Simulation summary

* IrMoNb₂ in #123: PET-MAD-S 1.6 (machine-learned potential) atomic volume 16.5 Å³/atom
* XeF₄ in #87, P = 4 GPa: HSE06+D3 atomic volume 14.0 Å³/atom
* Hf3Sc3CoSb2 in P-62m: PET-OMat-S (machine-learned potential) (remark: without LO-TO splitting) highest optical phonon frequency at Γ 220 cm-1
* PbSnZnTe3 in I4mm: r²SCAN+SOC atomic volume 30.8 Å³/atom
* AlAgSiTe₄ in #82, under uniaxial strain of +0.8% in the [001] direction: SCAN+rVV10 atomic volume 30.2 Å³/atom
* MnNi7 in Fm-3m, at 4 GPa: MACE-MPA-0 (machine-learned potential) atomic volume 11.0 Å³/atom
* Nb₂CoLaO₇Br in #123, (001) plane strained biaxially by -0.75%: HSE highest spin moment of any atom 2.697 μ_B
* Cu₃Pt₂Co in #47, +1.5% (001) biaxial strain, out-of-plane dimension fixed: r²SCAN magnetization M 0.43 μB per atom
* Ga₂MgTe₄ in #5: HSE (remark: doubtful: it includes the strain energy of another functional's geometry) ΔE vs. I4̄2m order -25.29 meV per atom
* Ga₂O₃ in #62: HSE (remark: doubtful: two programs disagree under PBEsol) c lattice constant 15.09 Å
* CTe₂ in #164: DFT-LDA density of states within about 0.2 eV of the Fermi energy 0.630 states/eV per atom, mean Fermi speed 6.695 10⁵ m/s
* CCl₃F₃Si in #12, P = 2 GPa: BEEF-vdW atomic volume 19.4 Å³/atom [expt.: CCl3F3Si (C2/m) at ambient pressure: volume = 21.24 Å³/atom (diffraction)]